DFT results

With PBEsol, we obtain for AlCoRu [I4mm] a calculated band gap of 0.00 eV.
As measured, BN (P-6m2) has an optical gap of 5.83 eV (film, 1 layer, UV-vis absorption). Calculations on a free-standing 2D crystal of BN [P-6m2] (5 layers thick) with LDA (VWN) yield a calculated band gap of 4.19 eV.
With PBE+D3(BJ), we obtain for the (11-20) surface of InGa2P3 [P3m1] (3.9 Å film) a calculated band gap of 1.88 eV.
With AM05, we obtain for the (11-20) facet of GaInAsSb [P3m1] (film thickness 6.4 Å) a calculated band gap of 0.42 eV.
Calculations on a free-standing 2D crystal of Ge4SSeTe2 [P21/m] (1-layer slab) with LDA yield a calculated band gap of 0.74 eV.
With PBE0@PBE, we obtain for a free-standing 2D crystal of NaGeI3 [P21/m] (1-layer slab) a calculated band gap of 4.37 eV.
Calculations on TiSiN2O [Cc] with HSE06 yield a calculated band gap of 3.80 eV.
Calculations on the (110) surface of Cs2NaFeF6 [Fm-3m] (6.1 Å film) with PBEsol yield a calculated band gap of 1.46 eV.
Calculations on a sheet of Sn2GeSe6 [P-31m] (1 layer) with LDA yield a calculated band gap of 0.36 eV.
Calculations on the (11-20) facet of WLa2O6 [R-3] (film thickness 9.6 Å) with HSE06@PBE yield a calculated band gap of 4.79 eV.
With HSE06@PBE, we obtain for CsRbGa2S4 [C2] a calculated band gap of 3.94 eV.
With PBE, we obtain for the (110) surface of B2 HfRu [Pm-3m] (6.9 Å film) a calculated band gap of 0.00 eV.
With r2SCAN, we obtain for the (110) facet of NiPdSi2 [P21/m] (film thickness 8.6 Å) a calculated band gap of 0.00 eV.
Calculations on the (10-10) facet of Al6C3SeS2 [P31m] (film thickness 10.4 Å) with HSEsol yield a calculated band gap of 2.31 eV.
With PBE0@PBE, we obtain for Li2TaNbO6 [R3] a calculated band gap of 6.15 eV.
When bulk SiC (4H, P63mc) is measured, the band gap is 3.2 eV (298 K). Calculations on the (10-10) facet of 4H-SiC [P63mc] (10.7 Å thick hydrogen-passivated film) with HSE06 yield a calculated band gap of 3.57 eV.